(010)-oriented orthorhombic CaH2F4 surface in Fddd, 7.5 Å thin film by DFT (PBEsol) → electron affinity 1.53 eV
YGe in Pnma, (100) surface, 3.9 Å film by r²SCAN+rVV10 → mean density of states in a window of roughly ±0.2 eV centred on EF 1.068 states/eV per atom
orthorhombic Pd2Ni3GeSi3 in Amm2 by HSEsol → mean density of states in a window of roughly ±0.2 eV centred on EF 0.249 states/eV per atom
monoclinic In3Ga2P2As3 in Cm by r²SCAN+D3(BJ)-ATM → calculated Eg^dir 0.711 eV
Hf5S8Se2, neutral selenium monovacancy in a sheet, cell size N_atoms = 30 by DFT (PBEsol) → vacuum work function 4.91 eV
triclinic InGa5PAs5 in P1 by DFT (r2SCAN) → crystallographic density Dx 5.188 g/cm^3, ⟨dNN⟩ 2.437 angstrom, unit-cell parameter a 6.980 angstrom, b-axis lattice constant 6.983 angstrom, cell length c 6.985 angstrom, average distance from Ga to its 4 nearest neighbors 2.446 angstrom
(001)-oriented orthorhombic NbWB surface in Cmcm, 7.9 Å thin film by hybrid DFT (HSE06) → calculated energy band gap 0.00 eV
orthorhombic BiGa2AlN4 in Ama2 by DFT-LDA → calculated energy band gap 0.15 eV
cubic Mn6GeSn in Pm-3 by r²SCAN+rVV10 → mean density of states in a window of roughly ±0.4 eV centred on EF 0.576 states/eV per atom, spin polarization around the Fermi energy -55.10 %, maximum atom-resolved spin moment 3.760 Bohr magnetons
orthorhombic Ca2Zn3Ga4Si in C222, gallium-site cadmium (site 3 of 3), sublattice concentration 1/12 by DFT (PBEsol) → substitutional energy 0.50 eV
Zr3TiAs4 in P3m1, neutral Ti vacancy, 32-atom cell by DFT (r2SCAN) → mean outward displacement of first-shell atoms from the defect site -0.036 angstrom, largest atomic shift in the host crystal 0.089 angstrom
(001)-oriented monoclinic Ba2In2O5 surface in C2/m, 11.9 Å thin film by optB86b-vdW → calculated Eg^dir 1.234 eV; vs experiment: Ba2In2O5 (Ima2): optical gap 2.94 eV (at an unstated temperature, by diffuse reflectance spectroscopy, on a polycrystal)
PtAgBi2O6 in R3, neutral O vacancy (4-fold site), 30-atom cell, from the pure elements by DFT-LDA (remark: doubtful: it includes the strain energy of another functional's geometry) → E_f 2.28 eV
(110)-oriented tetragonal Y2AuAg3 surface in P4mm, 7.8 Å thin film by r²SCAN+SOC → mean density of states in a window of roughly ±0.2 eV centred on EF 0.671 states/eV per atom
MgCu4P2, (001) film, about 9 Å thick (on the ordered crystal's own axes), with Cd for the outermost Mg by hybrid DFT (HSE06) → vacuum work function 4.95 eV
(11-20)-oriented rhombohedral KAgF6 surface in R-3m, 3.8 Å thin film by DFT (PBEsol) → surface energy 0.07 J/m^2
ZrNiBi in Cmcm by r²SCAN+rVV10 → calculated energy band gap 0.00 eV
triclinic FeTi2O5 in P-1, neutral titanium monovacancy, cell size N_atoms = 32 by DFT-LDA → net spin magnetization integrated over the cell 0.000 Bohr magnetons, maximum atom-resolved spin moment 4.023 Bohr magnetons
monoclinic Zr2TiSnTe8 in P2/m, ultrathin sheet, 1 layer thick by HISS (remark: doubtful) → vacuum work function 5.47 eV
trigonal Ga6PAs5 in P31m, neutral gallium monovacancy (site 3 of 3), 36-atom cell, μi = μi(pure element) by DFT-LDA (remark: doubtful: it includes the strain energy of another functional's geometry) → E_f 3.24 eV
(001)-oriented orthorhombic BaSnS3 surface in Pnma, 14.5 Å thin film by hybrid DFT (HSE06) → IP 5.36 eV
MgPdGa in P-6m2 by OFR2 (remark: doubtful) → mean density of states in a window of roughly ±0.4 eV centred on EF 0.324 states/eV per atom
cubic Pd3In7 in Im-3m, indium-site sodium (7-fold site), sublattice concentration 1/28 by DFT (r2SCAN) → unit-cell parameter a 9.506 angstrom, average distance from the dopant site to its 7 nearest neighbors 3.058 angstrom, ΔV_atom/V_atom 0.197 %
tetragonal Zr2MoSi2 in P4/mbm, silicon-site indium, sublattice concentration 1/12 by DFT (PBEsol) → mean density of states in a window of roughly ±0.4 eV centred on EF 0.414 states/eV per atom